DFT results

r²SCAN gives TaPt (Cmcm) an average volume per atom of 16.6 A^3/atom.
SevenNet-l3i5 (machine-learned potential) gives TiCo2Pt (P4/mmm) (-0.75% biaxial strain in the (001) plane) an average volume per atom of 13.0 A^3/atom.
HSE gives CdSe (P42/mnm) an average volume per atom of 30.5 A^3/atom. When CdSe (P63mc) is measured, the volume is 28.05 Å³/atom (diffraction).
GGA-PBEsol predicts that CuAgAl2Se2Te2 (P1) has an average volume per atom of 25.3 A^3/atom.
TM gives WPd2 (Immm) an average volume per atom of 14.8 A^3/atom.
HSE predicts that BeCdHg3Te5 (P1) has an average volume per atom of 32.2 A^3/atom.
PET-MAD-S 1.6 (machine-learned potential) predicts that AlB4N5 (I-4m2) (10 GPa) has an average volume per atom of 6.5 A^3/atom.
r²SCAN gives CaAu2As2 (I4/mmm) an average volume per atom of 21.2 A^3/atom.